{"compound": "hexagonal CuAuSr₂P₂", "space_group": "P6̄m2", "method": "HSE06", "wavenumber of the lowest-lying optical phonon at the Brillouin zone centre (negative if imaginary) [cm^-1]": 74.30}
{"compound": "monoclinic ordered InBr₀.₈I₀.₂", "space_group": "C2/m", "system": "shear strain of +3.6% between the [001] and [010] directions", "method": "r²SCAN", "average nearest-neighbour interatomic distance [Å]": 3.214, "shortest bond length from I to its first coordination sphere [Å]": 3.443, "longest I–neighbour distance in the first coordination sphere [Å]": 3.546}
{"compound": "monoclinic Pb₃Sb₂O₈", "space_group": "C2/m", "system": "+3% biaxial strain parallel to (001), zero out-of-plane strain", "method": "r2SCAN+rVV10", "electron effective mass [m_e]": 0.41}
{"compound": "triclinic C₁₈H₁₀Cl₂O₂S₂", "space_group": "P1̄", "system": "under an applied pressure of 4.5 GPa", "method": "r2SCAN+D4", "remark": "doubtful: the cell isn't fully relaxed", "directional harmonic mean hole mass ⟨1/mh*⟩⁻¹ [m_e]": 2.630}
{"compound": "tetragonal PtEuGe₃", "space_group": "I4mm", "system": "shear strain of +2.25% between the [100] and [001] directions", "method": "GGA-PBEsol", "magnetic moment per atom [μB/atom]": 1.36, "experimental value": "unstrained PtEuGe3 (BaNiSn3-type tetragonal, I4mm): saturation moment per atom = 1.3 μB (single crystal, in a saturating field, 1.85 K, magnetisation)"}
{"compound": "hexagonal Ru₂Ta", "space_group": "P6₄22", "method": "LAK", "electronic DOS in a window of about ±0.2 eV centered on the Fermi energy [states/eV per atom]": 1.229}
{"compound": "hexagonal Ga₄MgLa", "space_group": "P6/mmm", "method": "PET-OMAD-S (machine-learned potential)", "V/N [A^3/atom]": 19.8}
{"compound": "rock-salt SnTe", "space_group": "Fm-3m", "system": "+1.5% uniaxial strain along [111], other dimensions held", "method": "M06-2X", "computed minimum vertical band gap [eV]": 2.297, "50th-percentile optical transition energy [eV]": 3.794, "experimental value": "unstrained SnTe (NaCl type, Fm-3m): band gap = 0.18 eV (300 K)"}
{"compound": "monoclinic ordered Mg₀.₅Cd₀.₂₅Zn₀.₂₅S", "space_group": "Cm", "system": "chemically ordered, Cm", "method": "HSE06", "energy relative to the R3m ordering [meV/atom]": -9.603}
{"compound": "Co2WGe3", "space_group": "P-4m2", "method": "r²SCAN", "V/N [A^3/atom]": 14.6}
{"compound": "monoclinic Al₂LuMg₃N₃O₃", "space_group": "C2/m", "method": "r²SCAN", "electron effective mass [m_e]": 0.29}
{"compound": "cubic AlMoF₆", "space_group": "Fm3̄m", "method": "LDA", "largest local spin magnetic moment μ_spin [μB]": 2.512}
{"compound": "LiCrTe2", "space_group": "P-3m1", "method": "TPSS", "magnetic moment per atom [μB/atom]": 0.75}
{"compound": "tetragonal Pt₃GdGe", "space_group": "P4mm", "method": "PET-OMat-S (machine-learned potential)", "elastic modulus C44 [GPa]": 50.04, "νH": 0.309, "polycrystalline P-wave velocity [km/s]": 3.739, "speed of sound (shear waves, polycrystal) [km/s]": 1.964, "Debye temperature from elastic constants [K]": 245.0}
{"compound": "triclinic C₂₄H₁₀F₂₄N₁₀Ir₂", "space_group": "P1̄", "method": "rVV10", "remark": "without LO-TO splitting", "highest-frequency Γ mode without LO–TO splitting [cm^-1]": 3224}
{"compound": "trigonal ordered Zn₀.₈₇₅Hg₀.₁₂₅Se₀.₈₇₅Te₀.₁₂₅", "space_group": "P3m1", "system": "uniaxially strained by +1% along [0001]", "method": "HSE06", "computed band gap [eV]": 1.02}
{"compound": "monoclinic CaSbO₃", "space_group": "C2/m", "method": "GGA-PBEsol", "average nearest-neighbor distance at the 12-coordinate Ca site [Å]": 2.902}
{"compound": "tetragonal Bi₄Pt₄Ti₃", "space_group": "I4̄2m", "system": "(100) plane strained biaxially by +1%", "method": "GGA-PBEsol", "V/N [A^3/atom]": 22.6}
{"compound": "chalcopyrite AgGaS2", "space_group": "I-42d", "system": "+1.6% biaxial strain in the (110) plane, other dimensions held", "method": "GGA-PBEsol", "directional harmonic mean hole mass ⟨1/mh*⟩⁻¹ [m_e]": 0.349, "average of the two in-plane principal stresses (tension taken as positive) [GPa]": 2.428}
{"compound": "tetragonal NiPt₃", "space_group": "P4/mmm", "method": "vdW-DF-cx", "computed band gap [eV]": 0.00}
{"compound": "hexagonal TiO₂", "space_group": "P6₂22", "system": "starting from the P3221 structure", "method": "LDA", "energy relative to the P63/mmc phase [meV/atom]": -5.14}
{"compound": "orthorhombic AlCo₄Mn₃", "space_group": "Cmmm", "system": "(001) plane strained biaxially by +1.5%", "method": "r²SCAN", "electronic DOS in a window of about ±0.2 eV centered on the Fermi energy [states/eV per atom]": 0.599, "spin polarization near the Fermi level [%]": 69.78, "largest local spin magnetic moment μ_spin [μB]": 2.995}
{"compound": "K2NiBr4", "space_group": "I4/mmm", "method": "HSE06", "remark": "doubtful: it includes the strain energy of another functional's geometry", "enthalpy of formation [eV/atom]": -1.48}
{"compound": "orthorhombic ordered NbW₀.₅Mo₂.₅", "space_group": "Imm2", "method": "HSE06", "electronic DOS in a window of about ±0.2 eV centered on the Fermi energy [states/eV per atom]": 0.377}